DFT results

According to DFT (LDA), B substituting for Si in orthorhombic BeSiN2 (space group Pna21) (1 in 16) has a calculated widest gap near the Fermi level of 4.930 eV and a calculated gap between filled and empty levels of 0.000 eV. According to DFT-HSE06, vanadium-site gold (Au_{V}) in LuVO4 (space group C2/c, monoclinic) (on 1 of 4 sublattice sites) has a calculated widest gap near the Fermi level of 2.644 eV and a calculated gap between filled and empty levels of 2.644 eV. When undoped LuVO4 (I41/amd) is measured, the band gap is 3.76 eV (optical absorption).